Calculated properties

Q: What does DFT-PBEsol give for GePtSn in F-43m?
A: The average volume per atom is 20.3 A^3/atom.

Q: What does DFT (r2SCAN) give for Li3MgSi2 in R3m?
A: The average volume per atom is 17.2 A^3/atom.

Q: What does DFT (r2SCAN) give for Ag2Cl5KNa2 in I4/mmm?
A: The average volume per atom is 23.4 A^3/atom.

Q: What does r2SCAN+rVV10 give for ScNiSi3 in Cmmm?
A: The average volume per atom is 15.0 A^3/atom.

Experiment gives ThSe2 (Pnma) a volume of 25.41 Å³/atom (diffraction).
Q: What does r2SCAN+rVV10 give for thorium diselenide in Pnma?
A: The average volume per atom is 25.4 A^3/atom.

Experimentally, Li4Sr3Sb4 (Immm) has a volume of 26.35 Å³/atom (diffraction).
Q: What does r2SCAN+rVV10 give for Li4Sr3Sb4 in Immm?
A: The average volume per atom is 25.8 A^3/atom.

Q: What does DFT (r2SCAN) give for BaNiSbSn2 in I4mm?
A: The average volume per atom is 25.9 A^3/atom.

Q: What does DFT (r2SCAN) give for CaLi2S4Sn in I-42m?
A: The average volume per atom is 21.5 A^3/atom.

Q: What does DFT (r2SCAN) give for Ba2P in Fm-3m?
A: The average volume per atom is 37.9 A^3/atom.

Task: estimate the DFT (r2SCAN) result for Na2MgTiS4 in Pc.
Answer: average volume per atom 25.2 A^3/atom

Measurements on LiNH2 (I-4) find a volume of 8.13 Å³/atom (diffraction).
Task: estimate the r2SCAN+rVV10 result for alpha-lithium amide in I-4.
Answer: average volume per atom 7.7 A^3/atom

Task: estimate the r2SCAN+D4 result for NBrO3 in Cm.
Answer: average volume per atom 16.9 A^3/atom

Q: What does DFT (r2SCAN) give for Hg7O36Sr5Ti12 in Immm?
A: The average volume per atom is 11.6 A^3/atom.

Q: What does DFT (r2SCAN) give for CoGaTi in P-62m?
A: The average volume per atom is 13.4 A^3/atom.

Task: estimate the r2SCAN+rVV10 result for calcium metavanadate in C2/m.
Answer: average volume per atom 13.5 A^3/atom

Task: estimate the DFT (r2SCAN) result for Be2P2Zr in P-3m1.
Answer: average volume per atom 14.1 A^3/atom

Task: estimate the r2SCAN+rVV10 result for CsLaTe2 in R-3m.
Answer: average volume per atom 42.9 A^3/atom

Measurements on NaB3O5 (P21/c) find a volume of 11.12 Å³/atom (diffraction).
Q: What does r2SCAN+rVV10 give for sodium triborate in Cm?
A: The average volume per atom is 12.9 A^3/atom.

Task: estimate the DFT (r2SCAN) result for GeLiMgPd in F-43m.
Answer: average volume per atom 15.0 A^3/atom

Measurements on Cs2HfI6 (Fm-3m) find a volume of 43.46 Å³/atom (diffraction).
Q: What does r2SCAN+rVV10 give for cesium hafnium iodide in P-3m1?
A: The average volume per atom is 42.8 A^3/atom.

Task: estimate the DFT (r2SCAN) result for IrMgSn in F-43m.
Answer: average volume per atom 20.2 A^3/atom

Task: estimate the r2SCAN+rVV10 result for Hg2PI in I-42d.
Answer: average volume per atom 32.1 A^3/atom

Task: estimate the rev-vdW-DF2 result for ThGeTe4 in Cmc21.
Answer: average volume per atom 33.2 A^3/atom

In experiments on Nb5P4Pd4 (I4/m), the volume is 14.86 Å³/atom (295 K, diffraction).
Task: estimate the DFT (r2SCAN) result for Nb5P4Pd4 in I4/m.
Answer: average volume per atom 15.0 A^3/atom

Task: estimate the DFT (r2SCAN) result for Mg2ScY in Fm-3m.
Answer: average volume per atom 25.4 A^3/atom

When GeRb2S3 (C2/m) is measured, the volume is 30.40 Å³/atom (296 K, diffraction).
Task: estimate the r2SCAN+rVV10 result for GeRb2S3 in C2/m.
Answer: average volume per atom 30.0 A^3/atom

Task: estimate the DFT (r2SCAN) result for Al3C3NSc2 in P6_3/mmc.
Answer: average volume per atom 11.5 A^3/atom

Q: What does DFT (r2SCAN) give for Sc2TaAlC2 in P63/mmc?
A: The average volume per atom is 14.8 A^3/atom.

Q: What does DFT-PBEsol give for CaNbO6V in P1?
A: The average volume per atom is 12.8 A^3/atom.

Task: estimate the DFT (r2SCAN) result for BrCl4Cs in C2/m.
Answer: average volume per atom 33.6 A^3/atom

Measurements on CdNaO4V (Cmcm) find a volume of 13.19 Å³/atom (diffraction).
Task: estimate the DFT (r2SCAN) result for CdNaO4V in Cmcm.
Answer: average volume per atom 13.4 A^3/atom

In the lab, CuKSe (P63/mmc) shows a volume of 24.06 Å³/atom (diffraction).
Q: What does DFT (r2SCAN) give for CuKSe in P6_3/mmc?
A: The average volume per atom is 24.1 A^3/atom.